DFT results

kamiokite (Mo3Fe2O8), structure optimized with r2SCAN+U by hybrid DFT (HSE06) => calculated band gap 1.95 eV [experiment: band gap 1.0 eV (polar hexagonal A2Mo3O8 (kamiokite type), single crystal, optical transmittance)]
monoclinic Na6Si3OS8 [P2_1/c] by HSEsol => lattice constant a 6.766 Å, lattice constant b 14.276 Å, lattice constant c 17.387 Å, cell angle β 112.20 degrees
α-IrLi2O3 [C2/m] by vdW-DF3-opt2 => lattice constant a 5.034 Å, lattice constant b 8.938 Å, lattice constant c 5.103 Å, cell angle β 108.96 degrees [experiment: a = 5.17, b = 8.937, c = 5.123 Å (powder XRD, on the paper's own axes)]
L12 Rh3Zr by optB88-vdW => formation energy -0.72 eV per atom
rock salt HfC by BEEF-vdW => isotropic shear modulus 184 GPa, isotropic Young's modulus 440 GPa, isotropic Poisson's ratio 0.196, elastic constant C11 517 GPa, elastic constant C12 104 GPa, elastic constant C13 104 GPa [experiment: shear modulus 179 GPa (rock salt), Young's modulus 460 GPa, Poisson's ratio 0.17 (298 K, approximate value), C11 500 GPa (B1 NaCl, 298 K), C12 114 GPa (B1 NaCl, 298 K)]
monoclinic H3PO4 [P2_1/c] by PET-OMATPES (a learned potential that was trained on r²SCAN), at its own relaxed structure and not DFT's => volume 9.6 Å³ per atom [experiment: volume 10.04 Å³/atom (295 K, diffraction)]
GGG (Ga5Gd3O12) by PBE+D3 => formation energy -2.57 eV per atom
rock-salt EuSe [Fm-3m] by DFT (PBE) => volume 28.5 Å³ per atom [experiment: volume 29.66 Å³/atom (diffraction)]